DFT results

Crystal & Space group & Case & Theory & Remark & Result & experimental value \\
\hline
SnHgAg$_2$SSe$_3$ & Cm, monoclinic & - & HSE & - & calculated largest energy gap near the Fermi level 0.519 eV; calculated HOMO-LUMO energy gap ΔE$_{HL}$ 0.519 eV & - \\
Ta3Ge2 & P4/mbm & - & GGA-PBEsol & - & compression modulus 206 GPa & - \\
Pd5Zn2Si & Pbam & (100) surface, 13.4 Å film & HSE12s & doubtful: it includes the strain energy of another functional's geometry & surface energy per unit area 1.31 J/m² & - \\
SnInPd$_3$ & C2/m, monoclinic & (100)-oriented surface, 19.4 Å film & HSE & - & calculated band gap 0.00 eV & - \\
GeS & P6$_3$mc, hexagonal & two-dimensional structure, 2 layers & HSE & - & calculated direct band gap 2.408 eV & bulk GeS (Pnma): smallest direct gap 1.6 eV (single crystal, room-temperature absorption) \\
PuLaBr$_6$ & P$\bar{3}$, trigonal & - & r²SCAN & doubtful: it includes the strain energy of another functional's geometry & ΔH$_f$ -2.25 eV atom⁻¹ & - \\
Li2IrI3Br3 & P1 & - & r²SCAN+D3(BJ) & - & atomic volume 28.0 A^3/atom & - \\
Sn$_2$GaNiAg$_2$La$_3$ & Amm2, orthorhombic & - & r²SCAN & - & crystal density 7.663 g/cm^3; ⟨d$_{NN}$⟩ 2.900 Å; a-axis lattice constant 4.191 Å; length of lattice vector b 13.47 Å; length of lattice vector c 7.663 Å; average nearest-neighbor distance around Sn (CN = 12) 3.225 Å & - \\
FeV$_3$Hf$_2$ & R$\bar{3}$m, rhombohedral & zirconium replacing hafnium ($\mathrm{Zr_{Hf}}$), 1 in 8 & r²SCAN & - & density of states within about 0.4 eV of the Fermi energy 0.989 states/eV per atom & - \\
Co$_5$TaTi$_4$ & P4/mmm, tetragonal & - & r²SCAN & - & a-axis lattice constant 3.008 Å; length of lattice vector c 15.01 Å; crystal density 8.157 g/cm^3; ⟨d$_{NN}$⟩ 2.595 Å; min. internuclear distance 2.584 Å & - \\
RbCsI$_2$Cl$_{12}$ & R$\bar{3}$m, rhombohedral & - & SCAN & - & calculated band gap 2.26 eV & - \\
Ni$_2$RhBa$_2$ & R$\bar{3}$m, rhombohedral & - & r²SCAN & - & density of states within about 0.2 eV of the Fermi energy 0.715 states/eV per atom & - \\
Fe5Co3PtNi & P4mm & - & GGA-PBEsol & - & lowest q = 0 optical phonon frequency ν$_{opt}$ (minus sign if imaginary) 64.22 cm-1 & - \\
MoSeTe & P63mc & neutral Te vacancy, 24-atom cell & HSE & - & calculated largest energy gap near the Fermi level 0.647 eV; calculated HOMO-LUMO energy gap ΔE$_{HL}$ 0.647 eV & - \\
Sc2CuGe2 & C2/m & Mn substituting for Sc (15-fold site), 1 in 12 & HISS & - & density of states within about 0.4 eV of the Fermi energy 0.324 states/eV per atom; spin polarization near the Fermi level -0.63 %; M$_{tot}$ per cell 1.456 μB; highest spin moment of any atom 4.443 μB & - \\
PtSiS & - & (100) thin film, about 9 Å thick, with Te for the outermost S & HSE & - & electron affinity (EA) 4.37 eV & - \\
AlTi$_2$HfN & Cmcm, orthorhombic & (110)-oriented surface, 11.9 Å film & r²SCAN+SOC & - & density of states within about 0.2 eV of the Fermi energy 0.754 states/eV per atom & - \\
MnBiSe$_3$ & P2$_1$/m, monoclinic & (100)-oriented surface, 12.0 Å film & r²SCAN & - & vacuum work function 4.95 eV & - \\
Co$_{12}$Ir$_{11}$NiW$_8$ & Cmm2, orthorhombic & - & GGA-PBEsol & - & density of states within about 0.4 eV of the Fermi energy 0.739 states/eV per atom; spin polarization near the Fermi level -1.31 %; highest spin moment of any atom 0.778 μB & - \\
PtSrAs & P$\bar{6}$m2, hexagonal & (11$\bar{2}$0)-oriented surface, 4.3 Å film & HSE & doubtful & density of states within about 0.2 eV of the Fermi energy 0.506 states/eV per atom & - \\
ZnHfN2 & R-3m & - & r²SCAN & - & a-axis lattice constant 3.316 Å; length of lattice vector c 17.29 Å; crystal density 8.227 g/cm^3; ⟨d$_{NN}$⟩ 1.906 Å; min. internuclear distance 1.810 Å & - \\
Cu$_3$ScY$_2$ & P4/mmm, tetragonal & (101)-oriented surface, 12.7 Å film & r²SCAN & - & surface energy per unit area 1.53 J/m² & - \\
Ru$_2$LaGeSi & I4mm, tetragonal & (100)-oriented surface, 8.5 Å film & r²SCAN+SOC & - & density of states within about 0.2 eV of the Fermi energy 0.766 states/eV per atom & - \\
In$_2$Ti$_4$C & I4$_1$/amd, tetragonal & (001)-oriented surface, 19.1 Å film & HSE & doubtful: it includes the strain energy of another functional's geometry & surface energy per unit area 1.19 J/m² & - \\